DFT results

When a (001) film of hafnium(IV) oxide (thickness ~8 Å, W replacing the outermost Hf atoms) is calculated with HSE06@PBE, the calculated band gap is 1.35 eV.

We ran WC on orthorhombic LaThZn in Ima2, No. 46 and found that its calculated band gap is 0.00 eV.

We ran rev-vdW-DF2 on SiH in P-3m1 and found that its calculated band gap is 1.98 eV.

We ran PBEsol on half-Heusler TiPtGe and found that its calculated band gap is 0.89 eV.

Experimentally, RuAl (Pm-3m) has a band gap of 0 eV (metallic, no gap). When B2 RuAl in Pm-3m is calculated with LAK, the calculated band gap is 0.00 eV.

We ran HSE06@PBE on orthorhombic ordered Ge0.25Si0.75 in Pmn2_1, No. 31 and found that its calculated band gap is 1.10 eV.

In experiments on GaP (zincblende, F-43m), the band gap is 2.25 eV (300 K). When rhombohedral gallium monophosphide in R-3m, No. 166 is calculated with PBE0@PBE, the calculated band gap is 2.11 eV.

When a (11-20) film of PdAu (about 7 Å thick ({110} on the underlying cubic axes)) is calculated with PBEsol, the calculated band gap is 0.00 eV.

When a (110) film of tantalum monoboride (thickness ~11 Å, Hf replacing the outermost Ta atoms) is calculated with LDA, the calculated band gap is 0.00 eV.

When monoclinic Cs2MgSbI in Cc, No. 9 is calculated with r2SCAN+rVV10, the calculated band gap is 1.64 eV.

We ran HSE06@PBE on an orthorhombic CaMgF4(010) slab in Cmmm, No. 65 (film thickness 14.3 Å) and found that its calculated band gap is 7.96 eV.

In the lab, BiOCl (P4/nmm) shows a band gap of 3.4 eV. We ran LDA on tetragonal bismuth(III) oxychloride in P4/nmm, No. 129 and found that its calculated band gap is 2.48 eV.

We ran RPBE on the (100) surface of SnGeO4 in Cmmm (9.7 Å film) and found that its calculated band gap is 0.61 eV.

We ran PBEsol on a cubic lithium hydride(110) slab in Fm-3m, No. 225 (film thickness 4.2 Å) and found that its calculated band gap is 2.54 eV.

We ran HSEsol on a sheet of orthorhombic ordered Sn0.5Ge0.5Se in Pmc2_1, No. 26 (1-layer slab) and found that its calculated band gap is 1.55 eV.

We ran r²SCAN on trigonal ordered TaTe0.5SeS0.5 in P3m1, No. 156 and found that its calculated band gap is 0.00 eV.